How well do first-principles methods describe CsBa2Br5 (P21/c)?

Volume
- calculated, HSEsol: 36.69 Å³/atom
- calculated, r²SCAN+rVV10: 36.74 Å³/atom
- lab: 37.36 Å³/atom (diffraction)